Calculated properties

* tetragonal InAgTe2 (#113), +1.5% (100) biaxial strain: MACE-MPA-0 (machine-learned potential) mean atomic volume 30.0 Å^3/atom [lab value: unstrained InAgTe2 (I-42d): volume = 33.02 Å³/atom (diffraction)]
* tetragonal SrMg2PAs (#99): r2SCAN mean atomic volume 27.1 Å^3/atom